First-principles data

At the DFT (PBE) level, the (100) diniobium carbide surface (Pnma, #62) (16.3-Å-thick slab) shows a work function of 3.3 eV. According to DFT-LDA, WZrS4 (P-6m2) has a density of states within about 0.4 eV of the Fermi level of 0.198 states/eV per atom. According to DFT (PBE), In substituting for Ga in GaAlN2 (P3m1) (1 in 9) has a lattice constant a of 3.191 Å, a lattice constant c of 5.181 Å, a mean distance from the doped site to its 4 nearest neighbours of 2.117 Å and a change in volume per atom of 1.869 %. According to MACE-MPA-0 (machine-learned potential), Sn substituting for Al (site 3 of 4) in Al4TeSeS2 (P3m1) (1 in 16) (remark: doubtful: it includes the strain energy of another functional's geometry) has a substitution energy of 0.5 eV. Measurements on Rb2PtC2 (P-3m1) find a = 5.369, c = 5.224 Å (diffraction). At the DFT (PBE) level, Rb₂PtC₂ (P-3m1, #164) shows a lattice constant a of 5.476 Å, a lattice constant c of 5.234 Å, a density of 4.764 g/cm³, a mean distance to the nearest neighbour of 2.189 Å and a mean distance from Pt to its 2 nearest neighbours of 1.979 Å. At the DFT (PBE) level, W₂MoGe₆ (C222, #21) shows a density of 10.73 g/cm³, a mean distance to the nearest neighbour of 2.666 Å, a lattice constant a of 4.849 Å, a lattice constant b of 8.420 Å, a lattice constant c of 6.816 Å and a mean distance from Ge to its 10 nearest neighbours of 2.750 Å. According to DFT (PBEsol), TiMoN (I4₁md, #109) has a formation energy of -1.0 eV/atom. At the BLYP level, a neutral Mg vacancy in MgZn2O3 (P63mc) (48-atom cell, from the pure elements) (remark: doubtful: it includes the strain energy of another functional's geometry) shows a formation energy of 8.5 eV. According to DFT (PBEsol), the (110) chalcopyrite-type zinc tin antimonide surface (8.9-Å-thick slab) has an electron affinity of 4.5 eV. At the hybrid DFT (HSE06) level, Al₄Se₃S (P3m1, #156) shows a computed widest gap near the Fermi level of 1.940 eV and a computed gap between filled and empty levels of 1.940 eV. When Ni2Ge (Pnma) is measured, the formation enthalpy is -111 kJ/mol. At the DFT (PBEsol) level, Ni2Ge (Pnma) shows a formation energy of -0.4 eV/atom. Experiment gives ZrO2 (phase not stated) an electron affinity of 2.07 eV. At the DFT (PBE) level, the (100) zirconia surface (P4₂/nmc, #137) (5.4-Å-thick slab) shows an electron affinity of 2.1 eV.